Simulation summary

Q: What does rSCAN give for TiGeSi2O8 [Immm] (+2% biaxial strain in the (100) plane)?
A: The atomic volume is 9.1 Å3/atom.

Q: What does SevenNet-l3i5+D3(BJ) (machine-learned potential) give for LiCd5O3F5 [R3m] (+0.5% isotropic strain within the (0001) plane)?
A: The atomic volume is 15.4 Å3/atom.

Q: What does HSE06@PBE give for Ba2ZrSnO6 [P4/mmm] (-2.4% isotropic strain within the (110) plane)?
A: The calculated minimum direct band gap is 5.863 eV.
When unstrained BaZr0.5Sn0.5O3 (alloy, Pm-3m) is measured, the band gap is 4.2 eV (UV-vis diffuse reflectance at room temperature).

Q: What does HSE06@PBE give for hexagonal cadmium(II) sulfide ((0001) in-plane biaxial strain of +3%, no out-of-plane cell relaxation)?
A: The calculated E_gap is 1.82 eV.
Experiment gives unstrained CdS (P63mc) a band gap of 2.4 eV (295 K).